Calculations on AuCl3Na4 (Pm-3m) with GGA-PBEsol yield a ν_VRH of 0.273, a longitudinal wave velocity of the polycrystalline aggregate of 3.407 km s⁻¹, a transverse acoustic velocity vT in polycrystalline form of 1.905 km s⁻¹ and a Debye characteristic temperature from elastic data of 220.7 K.
With GGA-PBEsol, we obtain for LaAgSn (F-43m) a ν_VRH of 0.311, a longitudinal wave velocity of the polycrystalline aggregate of 3.850 km s⁻¹, a transverse acoustic velocity vT in polycrystalline form of 2.018 km s⁻¹ and a Debye characteristic temperature from elastic data of 223.4 K.
Calculations on Nb3Sb (Pm-3n) with r2SCAN meta-GGA yield a ν_VRH of 0.290, a longitudinal wave velocity of the polycrystalline aggregate of 5.760 km s⁻¹, a transverse acoustic velocity vT in polycrystalline form of 3.132 km s⁻¹ and a Debye characteristic temperature from elastic data of 394.2 K. Experimentally, it has a Debye temperature of 345 K (by calorimetry).
With GGA-PBEsol, we obtain for Ca2PPt (Amm2) a ν_VRH of 0.297, a longitudinal wave velocity of the polycrystalline aggregate of 4.243 km s⁻¹, a transverse acoustic velocity vT in polycrystalline form of 2.281 km s⁻¹ and a Debye characteristic temperature from elastic data of 268.9 K.